Computed values

With PBEsol+D3(BJ), we obtain for zinc silicon nitride (R3m) (remark: doubtful: it includes the strain energy of another functional's geometry) a formation energy of -0.83 eV per atom.

Calculations on ordered Ge₀.₅Si₀.₅O₂ (I4̄m2) (at the lattice parameters of ZrSiO₄) with PBE yield a computed smallest direct gap of 1.356 eV.

With PBEsol, we obtain for K₂PbCdCl₆ (P4/mmm) a formation energy of -1.42 eV per atom.

Calculations on PdPt₅Ge₃ (Amm2) (+3.6% shear, axes [100] and [001]) with PBEsol yield a density of states within about 0.2 eV of the Fermi level of 0.213 states/eV per atom, an energy relative to the unstrained cell of 4.712 meV/atom and a shear stress of 2.759 GPa.

Calculations on Mo₄Al₂CO (P3̄m1) with PBE yield a volume of 13.2 Å³ per atom.

Calculations on ordered In₀.₅Al₀.₅Bi (P3m1) with WC (remark: doubtful) yield a density of states within about 0.2 eV of the Fermi level of 0.034 states/eV per atom.

Calculations on Be₅ZnO₆ (Cm) with SevenNet-0+D3(BJ) (machine-learned potential) yield a formation energy of -2.52 eV per atom.

With r2SCAN, we obtain for InGa₄AsSb₄ (R3m) (remark: doubtful: it includes the strain energy of another functional's geometry) a formation energy of -0.23 eV per atom.

With LAK, we obtain for ZnSnO₂ (Pm) a computed band gap of 0.51 eV.

As measured, Sn3N4 (γ, spinel, Fd-3m) has a shear modulus of 64 GPa (nanoindentation). Calculations on beta-tritin tetranitride with PBE yield a shear modulus (Hill average) of 34.58 GPa, a Young's modulus (Hill average) of 93.68 GPa, an elastic constant C11 of 143.0 GPa, an elastic constant C12 of 97.25 GPa, an elastic constant C13 of 63.71 GPa and an elastic constant C33 of 240.5 GPa.

With LDA, we obtain for Ag₃Cu₃In₂ (Pm) a mean distance from the In site to its 12 nearest neighbours of 2.791 Å.

Calculations on Ni₂Cu₅ (C2/m) (under biaxial strain of +3.6% in the (001) plane) with LDA yield a density of states within about 0.2 eV of the Fermi level of 0.535 states/eV per atom.

In experiments on LuH2 (Fm-3m), the volume is 10.62 Å³/atom (diffraction). Calculations on cubic lutetium dihydride with PET-OMat-S (machine-learned potential) yield a volume of 10.5 Å³ per atom.

With r2SCAN, we obtain for CuAlTi₂O₆ (R3) (under biaxial strain of -0.75% in the (0001) plane) a lowest optical phonon at the zone centre (negative if imaginary) of 89.87 cm⁻¹.

With vdW-DF-cx, we obtain for GeZrO₃ (Pm3̄m) a bulk modulus of 168 GPa.

With PBE0, we obtain for GeSi₂ (P3̄m1) (under biaxial strain of +2.4% in the (0001) plane) a computed band gap of 1.75 eV.

With LDA, we obtain for FeGeSi (Fmmm) (+3% biaxial strain in the (001) plane) a density of states within about 0.4 eV of the Fermi level of 0.483 states/eV per atom and a largest spin moment on one atom of 1.312 μB.

Calculations on ScInGa₂O₆ (R3) (at a pressure of 12 GPa) with PBEsol (remark: doubtful) yield a hole mass (harmonic mean over directions) of 2.843 m_e.

Calculations on ZrTa₄W₃C₈ (R3m) with PET-MAD-S 1.6 (machine-learned potential) yield a formation energy of -0.41 eV per atom.

Calculations on Mg5ZnO6 (C2/m) (+3% shear strain between [001] and [010]) with PBEsol+U yield a mean electron effective mass of 0.33 electron masses.

With HSE06@PBE, we obtain for ordered GaSe₀.₅S₀.₅ (P6̄m2) (under biaxial strain of -1.2% in the (0001) plane) a computed band gap of 2.16 eV.

Calculations on InGaAl₂Se₆ (R3) with SCAN yield a mean electron effective mass of 0.08 electron masses.

Calculations on RbGaH₄ (I4̄m2) (+4.5% shear, axes [001] and [110]) with PBEsol yield a hole mass (harmonic mean over directions) of 0.943 m_e, an energy relative to the unstrained cell of 0.113 meV/atom and a shear stress of 0.061 GPa.

Calculations on FeMn₃O₇ (R3̄) with PBE+U yield a largest spin moment on one atom of 4.160 μB.